Calculated properties

* ordered Ta0.5Nb0.5C (P-6m2), +1.6% biaxial strain in the (0001) plane: PBE atomic volume 13.6 Å^3/atom
* Ir4CuFeSe8 (F-43m): PET-OMat-S (machine-learned potential) (remark: not the ground state) atomic volume 20.4 Å^3/atom
* AgPd2Sb2 (P-3m1), at 2 GPa: LDA D(E) averaged from about 0.2 eV below to about 0.2 eV above E_F 0.410 states/eV per atom
* Sn8AuCu (C222): PBE atomic volume 25.9 Å^3/atom
* Ta2Te5 (I4/mmm): PBE atomic volume 50.4 Å^3/atom
* GeSi3C3Sn (P3m1), at 3 GPa: r²SCAN relative volume variation -2.029 %
* SnC5Si2 (Cm): PBE enthalpy of formation 0.61 eV/atom
* c-boron nitride, -1.2% uniaxial strain along [110]: GW (G0W0@PBE) calculated direct gap E_g,dir 10.76 eV [expt.: BN (hexagonal layered, P63/mmc): smallest direct gap 6.36 eV (film, 300 K, photocurrent excitation spectroscopy)]
* Al6AsP2Sb3 (Cm), +0.8% uniaxial strain along [001]: PBE atomic volume 25.8 Å^3/atom
* HfVS4 (P2/m): PBE+D3(BJ) enthalpy of formation -1.26 eV/atom
* W2VNb (P2/m): PBE atomic volume 15.9 Å^3/atom
* Al3NP2 (P3m1): revPBE (remark: doubtful: the gap is so narrow that the bands may be crossed or inverted) calculated direct gap E_g,dir 0.118 eV